Computed values

Heusler MnPd2In by r²SCAN+SOC -> density of states N(E) averaged over approximately EF ± 0.2 eV 0.417 states/eV per atom, maximum site-projected spin moment 4.186 μ_B, maximum absolute local orbital moment 0.008 μ_B [measured: ordered moment 4.3 μB (powder, for Mn, neutron diffraction)]
3R-NbS2 (R3m), -0.5% biaxial strain in the (0001) plane by OFR2 -> density of states N(E) averaged over approximately EF ± 0.2 eV 0.933 states/eV per atom, average vF 2.176 10⁵ m/s